formula  symmetry  case  functional  remark  result  measured
monoclinic nickel thiophosphate  C2/m  -  LDA  not the ground state  density of states N(E) averaged over approximately EF ± 0.2 eV 0.624 states/eV per atom; maximum site-projected spin moment 0.000 μ_B  ordered moment 1.05 μB (monoclinic layered honeycomb, for Ni, quoted from earlier experiment)
rhombohedral Sb1 Te3  R3m  -  PBEsol+SOC  -  density of states N(E) averaged over approximately EF ± 0.2 eV 0.587 states/eV per atom; average Fermi velocity 7.028 10⁵ m/s  -
tetragonal Al1 Fe1 La2 O6  P4/mmm  -  PBEsol  -  density of states N(E) averaged over approximately EF ± 0.2 eV 0.252 states/eV per atom; spin polarization ratio near the Fermi energy -57.74 %  -
rhombohedral C1 Hf1 Ti1  R3m  biaxially strained by +1% in the (10-10) plane  PBEsol  -  density of states N(E) averaged over approximately EF ± 0.2 eV 0.594 states/eV per atom; average Fermi velocity 3.171 10⁵ m/s; strain energy per atom 2.202 meV/atom; avg. in-plane stress (+ = tension) 2.842 GPa  -